Calculated properties

Task: estimate the r2SCAN, from the optical spectrum result for Mg6PdAl2 (space group P-62m).
Answer: conduction-electron plasma energy 5.03 eV

Task: estimate the r2SCAN result for KCuThSe3 (space group Cmcm).
Answer: average volume per atom 27.9 Å³/atom

Task: estimate the r2SCAN result for B2Rh2Y (space group I4/mmm).
Answer: magnetization M 0.00 Bohr magnetons per atom

Task: estimate the r2SCAN result for BiLiO4Pd2 (space group P4/nmm).
Answer: ΔH_f -1.15 eV atom⁻¹

Q: What does r2SCAN give for MgNaSb (space group F-43m)?
A: The average volume per atom is 26.6 Å³/atom.
Experimentally, MgNaSb (P4/nmm) has a volume of 27.57 Å³/atom (diffraction).

Task: estimate the r2SCAN result for L12 Ni3Sn (space group Pm-3m).
Answer: ΔH_f -0.13 eV atom⁻¹
In experiments on Ni3Sn (LT, P63/mmc), the formation enthalpy is -93.8 kJ/mol (298 K).

Q: What does r2SCAN+rVV10 give for TlAlF4 (space group P4/mmm)?
A: The average volume per atom is 13.7 Å³/atom.
In the lab, it shows a volume of 13.87 Å³/atom (diffraction).

Q: What does PBEsol give for AlFe2Ru (space group F-43m) (compare: mixture)?
A: The volume calculated with the PBEsol functional is 12.11 Å³/atom, the energy of formation ΔE_f (GGA-PBEsol) is -0.170 eV atom⁻¹ and the largest magnetic moment on any atom in GGA-PBEsol is 2.46 μ_B.

Q: What does r2SCAN give for AgH2Pd2 (space group P63/mmc)?
A: The average volume per atom is 10.9 Å³/atom.

Q: What does r2SCAN give for Au2Sc (space group I4/mmm)?
A: The phonon-limited electrical resistivity at 300 K in the lowest-resistivity direction is 9.61 μΩ cm.

Task: estimate the r2SCAN result for BrCLa2 (space group P63/mmc).
Answer: degree of current spin polarization (negative when minority-spin dominated) 0.0 %, ω_p,min over all directions 0.52 eV, largest principal value of the plasma frequency tensor 3.79 eV, ρλ product 23.7 10⁻¹⁶ Ω m², resistivity × electron MFP, best axis 16.0 10⁻¹⁶ Ω m² and resistivity times electron mean free path along the axis where the product is largest 719.6 10⁻¹⁶ Ω m²

Q: What does r2SCAN give for CsBrO3 (cesium bromate) (space group R3m)?
A: The high-frequency dielectric constant ε_∞ is 2.72, the lowest Γ-point optical vibrational wavenumber is 75 cm⁻¹, the highest Γ-point phonon frequency including LO–TO splitting is 832 cm⁻¹ and the average frequency of the IR-active modes is 94 cm⁻¹.

Task: estimate the r2SCAN result for TmZn3 (space group Pnma).
Answer: bulk modulus 86 GPa

Q: What does HSE06 give for double perovskite barium zinc tungstate?
A: The theoretical minimum vertical gap between the valence and conduction bands is 4.64 eV, the density is 7.68 g cm⁻³ and the decomposition energy ΔE_d (compound minus competing phases) is -4 meV per atom.

Task: estimate the PBE0 result for LaCd2SbO6 (space group R3).
Answer: ΔH_f -1.87 eV atom⁻¹

Q: What does r2SCAN+rVV10 give for GaLiRhV (space group F-43m)?
A: The lowest Γ-point optical vibrational wavenumber is 211 cm⁻¹ and the highest Γ-point phonon frequency including LO–TO splitting is 464 cm⁻¹.

Task: estimate the linear response in PBEsol result for Cd2Th (space group P6/mmm).
Answer: λ 0.58

Task: estimate the r2SCAN result for (H3O)LiSO4 (space group R3).
Answer: bulk modulus 25 GPa

Q: What does r2SCAN give for CaK2O8S2 (space group R-3m)?
A: The theoretical minimum vertical gap between the valence and conduction bands is 6.77 eV.

Q: What does r2SCAN+rVV10 give for Sc2(CN2)3 (scandium carbodiimide) (space group C2/m)?
A: The average volume per atom is 12.2 Å³/atom.

Q: What does r2SCAN+rVV10 give for Cs6Tl4Ca5Cl20 (space group P1)?
A: The average volume per atom is 33.6 Å³/atom.

Task: estimate the r2SCAN+rVV10 result for C11b niobium disilicide.
Answer: average volume per atom 14.6 Å³/atom
In experiments on NbSi2 (P6222), the volume is 14.60 Å³/atom (diffraction).

Q: What does r2SCAN give for α-TiO (space group C2/m)?
A: The degree of current spin polarization (negative when minority-spin dominated) is 0.0 %, the ω_p,min over all directions is 0.65 eV, the largest principal value of the plasma frequency tensor is 1.10 eV, the ρλ product is 123.9 10⁻¹⁶ Ω m², the resistivity × electron MFP, best axis is 80.0 10⁻¹⁶ Ω m² and the resistivity times electron mean free path along the axis where the product is largest is 184.5 10⁻¹⁶ Ω m².

Q: What does r2SCAN give for Bi2Cl4HgSe2 (space group Pnnm)?
A: The magnetization M is 0.00 Bohr magnetons per atom.